Computed values

1. ZrTiCl6 (space group P-31m), Se substituting for Cl, 5.56% Se: PBE+D3(BJ) lattice constant a 6.290 Å, lattice constant c 5.900 Å, mean distance from the doped site to its 2 nearest neighbours 2.485 Å, change in volume per atom 0.860 %
2. wurtzite InSb (space group P63mc): GGA-PBE volume 36.5 Å³ per atom [observed: InSb (F-43m): volume = 33.98 Å³/atom (diffraction)]
3. rhenium oxide ReO3 (space group P6322), ε_biaxial = +1.5%, strain plane (0001): GGA-PBE (remark: doubtful: the average over energy may be far from the value at the Fermi level itself, and can even change the other way) density of states within about 0.4 eV of the Fermi level 0.262 states/eV per atom
4. Ti4Si3Ge (space group Fmmm): r²SCAN density of states within about 0.4 eV of the Fermi level 0.559 states/eV per atom
5. SiGe7 (space group Pmm2), neutral Ge vacancy (site 2 of 5), 32-atom cell, Si-rich: rSCAN (remark: doubtful: it includes the strain energy of another functional's geometry) defect formation energy 3.34 eV
6. intermetallic HfPdAl (space group F-43m): SCAN (remark: doubtful) density of states within about 0.4 eV of the Fermi level 1.118 states/eV per atom
7. ordered MgS0.75Te0.25 (space group P3m1): DFT-LDA calculated widest gap near the Fermi level 1.195 eV, calculated gap between filled and empty levels 1.195 eV
8. strontium nickel germanide SrNi2Ge2 (space group I4/mmm), (100)-oriented surface, 4.2-Å-thick slab: GGA-PBE mean distance to the nearest neighbour 2.456 Å, distance between the film's outermost nuclei 2.471 Å, shortest distance between two atoms 2.345 Å
9. ordered Ge0.5Si0.5O2 (space group C2221): vdW-DF-cx (remark: doubtful: it includes the strain energy of another functional's geometry) energy of formation -2.06 eV per atom
10. TiMg2SiO6 (space group R3): GGA-PBE calculated band gap 3.40 eV
11. CsCl-type RbCl, (110)-oriented surface, 8.2-Å-thick slab: HSE06@PBE calculated band gap 5.45 eV [observed: bulk RbCl (Fm-3m): band gap = 8.3 eV]
12. yttrium nickel bismuth antimonide Y2Ni2BiSb (space group R3m), (11-20)-oriented surface, 8.9-Å-thick slab: DFT-LDA (remark: doubtful: it includes the strain energy of another functional's geometry) surface energy 1.58 J/m²
13. Ti3CN2 (space group Immm), neutral vacant titanium site (Va_Ti) (site 2 of 2), 30-atom cell, chemical potentials of the pure elements: GGA-PBEsol defect formation energy 5.22 eV
14. rutile GeO2, neutral hydrogen in an interstitial position (H_i), Ge-rich environment, 24 atoms per supercell: r²SCAN defect formation energy 2.38 eV
15. tungsten molybdenum titanium selenide WMo2TiSe8 (space group P-6m2): GGA-PBE density of states within about 0.4 eV of the Fermi level 0.178 states/eV per atom
16. ordered Hg0.5Zn0.5S (space group P3m1), (11-20)-oriented surface, 7.9-Å-thick slab: HSE06@PBE calculated smallest direct gap 2.511 eV
17. copper manganese oxide CuMnO2 (space group P-1), substitutional silver impurity at the copper site (Ag_Cu), 1 of 8 replaced: GGA-PBEsol substitution energy 0.48 eV
18. BN (space group Fmm2), sheet, layer count 5: rev-vdW-DF2 ionization potential 6.04 eV
19. hafnium tantalum carbide HfTa2C3 (space group C2/m), substitutional phosphorus impurity at the carbon site (P_C) (site 1 of 2), 1 of 15 replaced: r²SCAN lattice constant a 5.587 Å, lattice constant b 9.675 Å, lattice constant c 3.222 Å, mean distance from the doped site to its 6 nearest neighbours 2.424 Å, change in volume per atom 2.983 %
20. MoTe2, sheet: HSE ionization potential 5.22 eV
21. MoReS4 (space group Cm): PET-OMAD-S (machine-learned potential) (remark: doubtful: it includes the strain energy of another functional's geometry) energy of formation -0.68 eV per atom
22. hafnium zirconium platinum sulfide HfZrPtS6, neutral vacant hafnium site (Va_Hf) in a sheet, 36 atoms/cell: vdW-DF2 electron affinity 6.47 eV
23. Al2PCl (space group Pmn21), sheet, 1 layer: SevenNet-0+D3(BJ) (machine-learned potential) cleavage energy 0.14 J/m²
24. ordered Hg0.375Zn0.625S (space group Pm): PBE+D3(BJ) energy of formation -0.76 eV per atom